| Compound | System | experimental value | Theory | Calculated band-gap energy [eV] |
|---|---|---|---|---|
| C38-type MnAlGe | +2% uniaxial deformation along [001], cell otherwise fixed | unstrained MnAlGe (P4/nmm): band gap 0 eV (metallic, no gap) | r2SCAN meta-GGA | 0.0 |